First-principles data

1. MnGe3S4 in Pmmm: DFT-PBEsol (remark: not the ground state) average volume per atom 18.4 A^3/atom
2. CF4 (carbon tetrafluoride) in Fdd2: rev-vdW-DF2 average volume per atom 13.1 A^3/atom; vs experiment: CF4 (C2/c): volume = 13.28 Å³/atom (diffraction)
3. Fe2Co3PdNi2 in Cmmm: DFT-r2SCAN average volume per atom 11.6 A^3/atom
4. Ba2SnTe3 in C2/c, +1.5% biaxial strain in the (001) plane: MACE-MPA-0 (machine-learned potential) average volume per atom 42.2 A^3/atom
5. Sr2Si3 in Cmcm, -2.4% biaxial strain in the (001) plane: DFT-PBEsol average volume per atom 23.3 A^3/atom
6. VCu8 in I4/mmm, +3% uniaxial strain along [001]: DFT-PBEsol (remark: not the ground state) average volume per atom 11.7 A^3/atom
7. C30H36Br2N2O4 in P-1, at 1.5 GPa: PET-OMAD-S+D3(BJ) (machine-learned potential) average volume per atom 7.9 A^3/atom; vs experiment: C30H36Br2N2O4 (P-1) at ambient pressure: volume = 9.52 Å³/atom (153 K, diffraction)
8. AlVSe4 in P2/m: rev-vdW-DF2 average volume per atom 21.3 A^3/atom